* TaCo (Pm3̄m, #221): PBEsol (remark: not the ground state) bulk modulus 187 GPa
* Ga₅AlAs₆ (Cm, #8), +1.6% axial strain in the [001] direction: PBE0@PBE computed band-gap energy 1.75 eV
* LaCuGa₃ (I4̄m2, #119): PBEsol mean density of states in a window of roughly ±0.2 eV centred on EF 0.271 states/eV per atom
* LiF (Fm-3m): LDA bulk modulus 87 GPa [experiment: bulk modulus = 67 GPa (cubic, polycrystal, 293 K)]
* t-HfO₂, -3% (001) biaxial strain, out-of-plane dimension fixed: PBEsol strain energy per atom 43.14 meV/atom, average in-plane normal stress (+ tensile, − compressive) -22.26 GPa
* Ba2Mn2CuO5 (Cmmm): PBE+U net magnetization 0.00 μB per atom
* ordered Zr₀.₄Ti₀.₆N (R3̄m, #166), under 3 GPa pressure: PBEsol mean density of states in a window of roughly ±0.2 eV centred on EF 0.385 states/eV per atom
* Bi₂TiAlO₆ (Amm2, #38): PBE net magnetization 0.04 μB per atom
* SnSb₂O₄ (R3̄m, #166), under 0.5 GPa pressure: PBE+D3(BJ) electronic DOS g(EF) 0.173 states/eV per atom
* InSb (P63/mmc): PBEsol V/N 27.7 A^3/atom [experiment: InSb (F-43m): volume = 34.12 Å³/atom (diffraction)]
* ordered Hg₀.₅Cd₀.₅Se (P3m1, #156), lattice parameters set to HgZnSe₂ values: r²SCAN0 computed band-gap energy 1.63 eV
* ZnSn₂GeO₄ (Cm, #8): PBEsol (remark: doubtful: it includes the strain energy of another functional's geometry) formation energy per atom -1.08 eV/atom
* ordered Na₀.₆Li₀.₄Cl (C2/m, #12): AM05 (remark: doubtful) mh* (harmonic average over directions) 1.429 m₀
* HfSiO4 (P2): BLYP V/N 19.3 A^3/atom [experiment: HfSiO4 (I41/amd): volume = 10.73 Å³/atom (diffraction)]
* Pd₂Si (P6̄2m, #189): PBEsol mean density of states in a window of roughly ±0.2 eV centred on EF 0.197 states/eV per atom
* LiCdPO4 (Pnma), -1.5% uniaxial strain along [100]: PET-OMAD-S (machine-learned potential) V/N 11.5 A^3/atom [experiment: unstrained LiCdPO4 (Pna21): volume = 11.54 Å³/atom (diffraction)]